r²SCAN run on Ni3Sn (No. 225) finished: net spin moment = 0.00 μB per atom
r²SCAN run on Sc3P2 (Pnma) finished: E_f = -1.43 eV atom⁻¹
HSE run on MnV4O12 (C2) finished: MFP below which phonons contribute 50% of κ_lat at 300 K (HSE06, BTE) = 10.6 nm, τ_4ph⁻¹/τ_tot⁻¹ for heat-carrying phonons at T = 300 K (HSE06, Boltzmann equation) = 29.5 %
GGA-PBEsol run on TbCuAs2 (No. 129) finished: V/N = 18.1 Å^3/atom; vs experiment: volume = 18.83 Å³/atom (293 K, diffraction)
r2SCAN, from the Fermi surface run on Hf3TaC4 (No. 166) finished: ⟨ħω_p⟩ = 4.90 eV
r²SCAN run on Zr5CrSb2 (No. 140) finished: bulk elastic modulus = 110 GPa
r²SCAN run on ordered MgTe0.75Se0.25 (No. 115), gap: G0W0, wavelength: 589, thickness: 10000 finished: theoretical Kane energy parameter of the lowest vertical band-to-band transition = 3.97 eV
r²SCAN run on TbFeGe (P4/nmm) finished: shear modulus μ = 57 GPa, Young's modulus = 143 GPa